Simulation summary

[DFT-PBEsol] MgZnO2 (Cmmm): calculated energy gap = 1.9 eV; vs measured: MgZnO2 (alloy, P63mc): band gap 4.5 eV (film)